According to GGA-PBE, CaH2 (P4_2/mnm) (at a pressure of 16 GPa) has an a of 4.341 angstrom, a c of 3.631 angstrom, a density of 2.043 g/cm³, a ⟨d_NN⟩ of 2.018 angstrom and a closest interatomic contact involving calcium of 2.018 angstrom. In the lab, CaH2 (orthorhombic, Pnma) at ambient pressure shows a density of 1.9 g/cm³ (calculated from unit cell).
At the GGA-PBEsol level, zinc-blende ZnS (F-43m) (ε_[111] = +2%, uniaxial) shows an a of 5.378 angstrom, a density of 4.162 g/cm³, a ⟨d_NN⟩ of 2.325 angstrom, a minimum distance from Zn to its nearest neighbors of 2.325 angstrom, a maximum distance from Zn to its first-shell neighbors of 2.340 angstrom and an average transverse strain of -0.472 %. Measurements on unstrained ZnS (cubic, F-43m) find a = 5.41 Å (300 K). Measurements on unstrained ZnS (α, cubic, F-43m) find a density of 4.09 g/cm³ (293 K).
At the r²SCAN+D3(BJ) level, Bi3Sb3Se4S2 (P3m1) shows an a of 4.096 angstrom, a c of 23.13 angstrom, a density of 6.781 g/cm³, a ⟨d_NN⟩ of 2.838 angstrom, a minimum distance from Se to its nearest neighbors of 2.816 angstrom and a maximum distance from Se to its first-shell neighbors of 3.078 angstrom.
According to rev-vdW-DF2, CdSnO2 (P4mm) has an a of 3.973 angstrom, a c of 4.411 angstrom, a density of 6.274 g/cm³ and a ⟨d_NN⟩ of 2.224 angstrom.
According to GGA-PBEsol, Ni3Zn4 (C2/m) has an a of 10.52 angstrom, a unit-cell parameter b of 3.896 angstrom, a c of 4.938 angstrom, a density of 7.667 g/cm³, a ⟨d_NN⟩ of 2.358 angstrom and a conventional unit-cell parameter β of 110.5 degrees.
At the LDA level, Mo2Ru (Fm-3m) (at a pressure of 3 GPa) shows an a of 5.858 angstrom, a density of 9.679 g/cm³, a ⟨d_NN⟩ of 2.537 angstrom and an average Ru-site bond length (8 nearest neighbors) of 2.537 angstrom.
At the r²SCAN+D3(BJ) level, HfSnS4 (P3m1) shows an a of 3.640 angstrom, a c of 11.88 angstrom, a density of 5.181 g/cm³ and a ⟨d_NN⟩ of 2.551 angstrom.
At the GGA-PBE level, Na2CrFeF6 (C2/m) (-1% biaxial strain in the (001) plane) shows an a of 10.26 angstrom, a unit-cell parameter b of 3.179 angstrom, a c of 7.551 angstrom, a density of 3.612 g/cm³, a ⟨d_NN⟩ of 2.118 angstrom and a minimum distance from F to its nearest neighbors of 1.969 angstrom.
According to GGA-PBE, Cd2AsH (R3m) (at a pressure of 2 GPa) has an a of 4.450 angstrom, a c of 14.30 angstrom, a density of 6.110 g/cm³, a ⟨d_NN⟩ of 2.222 angstrom and an average H-site bond length (4 nearest neighbors) of 2.407 angstrom.
According to GGA-PBEsol, PdHg2Zn (Pmm2) (+1.5% equibiaxial strain in (001)) has an a of 3.132 angstrom, a unit-cell parameter b of 4.560 angstrom, a c of 4.909 angstrom, a density of 13.57 g/cm³, a ⟨d_NN⟩ of 2.779 angstrom and a minimum distance from Hg to its nearest neighbors of 2.798 angstrom.
According to GGA-PBEsol, σ-Ta2Al (ε_[110] = -1%, uniaxial) has an a of 9.817 angstrom, a c of 5.179 angstrom, a density of 12.94 g/cm³, a ⟨d_NN⟩ of 2.637 angstrom, a minimum distance from Ta to its nearest neighbors of 2.570 angstrom and a maximum distance from Ta to its first-shell neighbors of 3.293 angstrom. In the lab, unstrained Ta2Al (Nb2Al type, P42/mnm) shows a = 9.828, c = 5.232 Å. In the lab, unstrained Ta2Al (P42/mnm) shows a density of 12.774 g/cm³ (X-ray).
According to GGA-PBEsol, Cs2RbInF6 (Fm-3m) has an a of 9.428 angstrom, a density of 4.598 g/cm³ and a ⟨d_NN⟩ of 2.389 angstrom.
According to LDA, PbSi7C8 (P3m1) (at a pressure of 12 GPa) has an a of 3.083 angstrom, a c of 20.37 angstrom, a density of 4.951 g/cm³, a ⟨d_NN⟩ of 1.859 angstrom, a minimum distance from C to its nearest neighbors of 1.793 angstrom and a maximum distance from C to its first-shell neighbors of 1.881 angstrom.
At the GGA-PBEsol level, CoAg3Cu2Sn6 (P-3m1) (ε_[11-20] = +1%, uniaxial) shows an a of 4.141 angstrom, a c of 15.99 angstrom, a density of 8.477 g/cm³, a ⟨d_NN⟩ of 2.637 angstrom, a minimum distance from Cu to its nearest neighbors of 2.435 angstrom and a maximum distance from Cu to its first-shell neighbors of 2.751 angstrom.
At the GGA-PBEsol level, rock-salt LiCl (+2% equibiaxial strain in (111)) shows an a of 5.111 angstrom, a density of 2.111 g/cm³, a ⟨d_NN⟩ of 2.555 angstrom, a minimum distance from Cl to its nearest neighbors of 2.555 angstrom, a maximum distance from Cl to its first-shell neighbors of 2.555 angstrom and a strain perpendicular to the (111) plane of -1.070 %. Experiment gives unstrained LiCl (Fm-3m) a density of 2.1 g/cm³ (given as relative density). Experiment gives unstrained LiCl (rock-salt, Fm-3m) a = 5.14 Å (323 K, salt in PDMS foam, dry N2, partly dehydrated, in situ XRD).
At the GGA-PBE level, WMn2Sn (Fm-3m) shows an a of 6.093 angstrom, a density of 12.11 g/cm³, a ⟨d_NN⟩ of 2.638 angstrom, a minimum distance from Mn to its nearest neighbors of 2.638 angstrom and a maximum distance from Mn to its first-shell neighbors of 2.638 angstrom. As measured, it has a = 6.317 Å (diffraction).
According to GGA-PBE, brookite TiO2 (-0.8% equibiaxial strain in (010)) has an a of 5.124 angstrom, a unit-cell parameter b of 9.325 angstrom, a c of 5.452 angstrom, a density of 4.072 g/cm³, a ⟨d_NN⟩ of 1.881 angstrom and a minimum distance from O to its nearest neighbors of 1.860 angstrom. Measurements on TiO2 (Pbca) find a = 5.138 Å (single crystal, 298 K, single-crystal X-ray diffraction, on the paper's own axes). Measurements on unstrained TiO2 (brookite, Pbca) find a density of 4.14 g/cm³ (specific gravity of mineral).
According to rVV10, AlBN2 (P-6m2) (at a pressure of 4 GPa) has an a of 2.864 angstrom, a c of 6.404 angstrom, a density of 2.402 g/cm³, a ⟨d_NN⟩ of 1.653 angstrom, a minimum distance from Al to its nearest neighbors of 1.653 angstrom and a maximum distance from Al to its first-shell neighbors of 1.653 angstrom.
According to GGA-PBE, ordered Hf0.5Zr0.5C (R-3m) has an a of 3.309 angstrom, a c of 16.20 angstrom, a density of 9.525 g/cm³ and a ⟨d_NN⟩ of 2.334 angstrom.
According to GGA-PBEsol, HfRuP (P-62m) (-1% equibiaxial strain in (11-20)) has an a of 6.335 angstrom, a c of 3.706 angstrom, a density of 11.90 g/cm³, a ⟨d_NN⟩ of 2.497 angstrom, a minimum distance from Hf to its nearest neighbors of 2.642 angstrom and a maximum distance from Hf to its first-shell neighbors of 3.346 angstrom. Experiment gives unstrained HfRuP (P-62m) a = 6.414, c = 3.753 Å (powder X-ray diffraction).
At the GGA-PBE level, Sn3Si2GeO12 (P1) shows an a of 5.172 angstrom, a unit-cell parameter b of 5.916 angstrom, a c of 9.449 angstrom, a density of 3.889 g/cm³ and a ⟨d_NN⟩ of 1.754 angstrom.
According to GGA-PBE, Y2GeSiO7 (Cm) (+0.5% biaxial strain in the (010) plane) has an a of 7.019 angstrom, a unit-cell parameter b of 9.101 angstrom, a c of 4.917 angstrom, a density of 4.225 g/cm³, a ⟨d_NN⟩ of 1.797 angstrom and a minimum distance from Ge to its nearest neighbors of 1.755 angstrom.
According to GGA-PBE, GdYO2 (R3m) has an a of 3.776 angstrom, a c of 18.49 angstrom, a density of 6.069 g/cm³, a ⟨d_NN⟩ of 2.286 angstrom, a minimum distance from Gd to its nearest neighbors of 2.340 angstrom and a maximum distance from Gd to its first-shell neighbors of 2.411 angstrom.
According to GGA-PBE, ordered In0.2Ga0.8P (Imm2) has an a of 3.952 angstrom, a unit-cell parameter b of 19.79 angstrom, a c of 5.595 angstrom, a density of 4.164 g/cm³, a ⟨d_NN⟩ of 2.399 angstrom and a minimum distance from P to its nearest neighbors of 2.382 angstrom.